Computed values

formula & space group & case & functional & remark & atomic volume [Å3/atom] & experiment \\
\hline
Pb$_3$Cd$_2$S$_5$ & I4/mmm & - & DFT (PBEsol) & - & 23.5 & - \\
Ni$_2$Au & P$\bar{3}$m1 & - & r2SCAN-L & - & 13.5 & - \\
Zn$_2$MoO$_5$ & C2 & - & DFT (PBEsol) & - & 12.1 & - \\
H$_2$VO$_3$ & C2/c & non-spin-polarized & rev-vdW-DF2 & - & 8.0 & - \\
YFeGa & P4/nmm & - & MS0 & - & 18.9 & - \\
Lu2C & R-3m & - & CHGNet 0.3.0 (machine-learned potential) & - & 21.2 & - \\
Hf2TiW3C2 & P3m1 & - & r2SCAN meta-GGA & - & 14.9 & - \\
Gd2S3-type yttria & - & +1.6% isotropic strain within the (001) plane & PET-MAD-S 1.6 (machine-learned potential) & - & 13.1 & unstrained Y2O3 (Ia-3): volume 14.91 Å³/atom (diffraction) \\
CdPbF6 & R-3 & at 6 GPa & PET-OMat-S+D3(BJ) (machine-learned potential) & - & 13.9 & - \\
hexagonal diamond Si & P63/mmc & -1.2% biaxial strain in the (11-20) plane & Stillinger-Weber (force field) & - & 19.7 & unstrained Si (Fd-3m): volume 20.02 Å³/atom (300 K, diffraction) \\
beta-lead(II) oxide & Pbcm & under 2 GPa & r2SCAN+D3(BJ) & - & 18.2 & PbO (Pbcm) at ambient pressure: volume 19.22 Å³/atom (diffraction) \\
VCd3 & Pm-3m & - & r2SCAN meta-GGA & not the ground state & 19.7 & - \\
AuPTe & Cm & -1.2% uniaxial strain along [010] & r2SCAN meta-GGA & doubtful: it relaxed to a cell whose proportions differ from the given one's by over 8% & 24.4 & - \\
CrB-type scandium monosilicide & Cmcm & +1% isotropic strain within the (100) plane & mBEEF & - & 18.3 & - \\
YbFeIn$_2$ & Cmcm & - & MACE-MPA-0 (machine-learned potential) & - & 22.9 & - \\
Mg$_3$ZnO$_4$ & Pmmm & +2% isotropic strain within the (100) plane & rSCAN & - & 9.6 & - \\
TiNi$_6$Ga & P4/mmm & - & MACE-MPA-0 (machine-learned potential) & - & 11.6 & - \\
BaP$_2$O$_4$H$_4$ & Ccce & -1% uniaxial deformation along [001] & rev-vdW-DF2 & - & 13.2 & unstrained BaP2O4H4 (Ccce): volume 13.64 Å³/atom (296 K, diffraction) \\
Cs$_4$K$_2$SbP & P$\bar{6}$m2 & - & HSE06 hybrid DFT & - & 47.0 & - \\
PtNi & R$\bar{3}$m & ferromagnetic (0001) planes stacked antiferromagnetically & DFT (PBEsol) & - & 12.9 & - \\
V$_4$CdO$_{10}$ & Amm2 & +1.5% uniaxial deformation along [001] & SevenNet-0 (machine-learned potential) & - & 15.8 & - \\
FeRhCo2 & P4/mmm & - & PET-OMat-S (machine-learned potential) & - & 12.1 & - \\
bismuth trifluoride & P6$_3$/mmc & under 10 GPa & PET-OMAD-S (machine-learned potential) & - & 12.0 & BiF3 (Fm-3m) at ambient pressure: volume 12.09 Å³/atom (295 K, diffraction) \\
BaCaTa$_2$O$_6$ & P4/mmm & - & r2SCAN meta-GGA & - & 13.3 & - \\
MnTi$_3$O$_8$ & R$\bar{3}$m & - & rev-vdW-DF2 & - & 11.3 & - \\
GaLuO$_3$ & Cmcm & - & DFT (PBEsol) & - & 10.4 & - \\
NaAg3HfS4 & P-43m & - & DFT (PBEsol) & - & 24.2 & - \\
chalcopyrite ZnGeP2 & I-42d & - & DFT (PBEsol) & - & 19.7 & volume 20.05 Å³/atom (diffraction) \\
In$_2$Sb$_4$O$_8$BrCl & I4/mmm & - & rSCAN & - & 15.4 & - \\
KRbCd2Ir2Cl12 & C2 & -1% uniaxial strain along [100] & PET-OMat-S (machine-learned potential) & - & 30.0 & - \\
MgCdSe$_2$ & P$\bar{6}$m2 & - & PET-OMAD-S (machine-learned potential) & - & 25.8 & - \\
PbSeS & P4/mbm & - & r2SCAN meta-GGA & - & 25.6 & - \\